Q: What does HSE give for ordered In₀.₇₅Ga₀.₂₅Bi (P4̄m2) (remark: without LO-TO splitting)?
A: The ω_max(Γ) is 181 cm⁻¹.

Q: What does r²SCAN+D3(BJ)-ATM give for CsSbCl6 (R-3)?
A: The ΔH_f is -1.36 eV/atom.

Measurements on MgSnO3 (phase not stated) find an optical gap of 3.38 eV (film, direct allowed, spray-deposited from 1:1 Mg:Sn solution, annealed at 500 C, Tauc plot).
Task: estimate the HSE result for MgSnO3 (Cmcm).
Answer: calculated bandgap energy 3.85 eV

Q: What does N12 give for CuAgCdSnSTe3 (P1)?
A: The ΔH_f is -0.21 eV/atom.

As measured, CuGeO3 (Pmma) has an optical gap of 3.5 eV (roughly, at an unstated temperature, from the absorption edge).
Q: What does HSE03 give for orthorhombic copper germanate (remark: not the ground state)?
A: The calculated bandgap energy is 3.09 eV.

Q: What does GGA-PBEsol give for yttrium tantalate (P4/nbm) (remark: doubtful)?
A: The orientationally averaged effective hole mass (harmonic average) is 3.994 m₀.

Q: What does BEEF-vdW give for Ba₄O₃ (P4̄3m) (remark: doubtful: the gap is so narrow that the bands may be inverted)?
A: The effective mass of electrons is 0.26 m₀.

Q: What does HLE17 give for InAl₂NP₂ (Imm2) (external pressure of 8 GPa)?
A: The calculated minimum direct energy gap is 1.710 eV.

Q: What does HSE give for ordered Mg₀.₅Hg₀.₅Se₀.₂₅S₀.₇₅ (Pm)?
A: The maximum phonon frequency at Γ (simulation cell) is 346.1 cm⁻¹ and the MgHgSe₂–MgHgS₂ mixing energy (Pmn21 endmembers as reference) is 15.06 meV atom⁻¹.

Q: What does vdW-DF2 give for K₂MgGeTe₄ (I4̄2m)?
A: The atomic volume is 36.4 Å³/atom.

Q: What does HSE12s give for GdLiO₂ (R3̄m)?
A: The net magnetic moment μ is 1.75 Bohr magnetons per atom.

Q: What does r²SCAN give for BaRuAsO₆ (P312) (remark: not the ground state)?
A: The unit-cell parameter a is 5.070 Å, the lattice parameter c is 5.797 Å, the volumetric mass density is 5.268 g/cc and the mean nearest-neighbour distance is 1.950 Å.

Q: What does HSE give for ordered Mo₀.₂₅W₀.₇₅O₃ (Pm)?
A: The maximum phonon frequency at Γ (simulation cell) is 1077 cm⁻¹.

Task: estimate the HSE result for Hf₃Sn (Pm3̄n).
Answer: calculated bandgap energy 0.00 eV

Task: estimate the r²SCAN result for Zn2SnGeAs4 (I-4).
Answer: ΔH_f -0.24 eV/atom

Task: estimate the PET-OMAD-S (machine-learned potential) result for ZrAgGa2 (P4/mmm) (at 1.5 GPa).
Answer: lowest Γ-point phonon frequency excluding acoustic modes (imaginary reported as negative) 88.89 cm⁻¹